Computed values

Within GFN1-xTB (tight binding), CGe2Si7 in R3m (remark: without LO-TO splitting) is found to have a highest optical phonon frequency at Γ of 648 1/cm.
Within DFT-PBEsol, TaSiGe<sub>2</sub> in P3m1, trigonal is found to have a crystal density of 6.557 g/cm3, a mean distance to the closest neighbouring atom of 2.448 Å, a unit-cell parameter a of 3.756 Å, a c-axis lattice parameter of 14.69 Å and a mean bond length between the Ta site and its 4 nearest neighbours of 2.520 Å.
HfGeSi<sub>2</sub>O<sub>8</sub> in I-4m2, tetragonal (+1% (110) biaxial strain) was studied in HSE06@PBE, where its calculated min. direct gap equals 3.123 eV.
WMoS<sub>4</sub> in Pm, monoclinic (+2.25% (001) biaxial strain, out-of-plane dimension fixed) was studied in HSE06@PBE, where its calculated bandgap equals 1.15 eV. Experimentally, unstrained WMoS4 (alloy, P63/mmc) has a band gap of 1.4 eV (photoluminescence at ambient conditions).
Within DFT (r2SCAN), an isolated sheet of Sb<sub>2</sub>Te<sub>3</sub> (in-plane strain: +1%, biaxial) is found to have an electron affinity (EA) of 4.21 eV.
CuAu-ordered InGaP<sub>2</sub> in P-4m2, tetragonal was studied in hybrid DFT (HSE06), where its calculated bandgap equals 1.87 eV. Experimentally, Ga0.5In0.5P (alloy, F-43m) has a band gap of 1.9 eV (298 K, direct, random alloy (disordered Ga/In)).
Within DFT-PBEsol, Co<sub>2</sub>GeSi in P2<sub>1</sub>, monoclinic (+2.25% shear deformation between [010] and [001]) is found to have an E<sub>strain</sub> of 1.963 meV/atom and a shear stress of 2.506 GPa.
TiNbCN in P4/mmm, tetragonal was studied in PET-OMAD-S (machine-learned potential), where its single-crystal elastic constant C44 equals 119.0 GPa, its ν<sub>H</sub> equals 0.262, its longitudinal sound velocity v<sub>l</sub> (polycrystalline) equals 8.445 km/s, its polycrystalline shear wave velocity equals 4.795 km/s and its Debye temperature from elastic constants equals 731.0 K. When TiNbCN (alloy, Fm-3m) is measured, the Poisson's ratio is 0.22 (sound velocity).
Within DFT (r2SCAN), ZrRuSi in P-62m (-3% biaxial strain in the (0001) plane) is found to have a DOS within ~0.2 eV of E<sub>F</sub> of 0.446 states/eV per atom.
KNaPdH<sub>4</sub> in I-4m2, tetragonal was studied in DFT-PBE, where its enthalpy of formation equals -0.25 eV/atom.
Sb<sub>2</sub>AlP<sub>3</sub> in P-3m1, trigonal was studied in DFT-PBE, where its lowest zone-center optical phonon frequency (negative if imaginary) equals -59.04 1/cm.
An isolated sheet of W<sub>2</sub>MoS<sub>3</sub>Se<sub>3</sub> was studied in GLLB-SC, where its effective mass of electrons equals 0.41 m₀.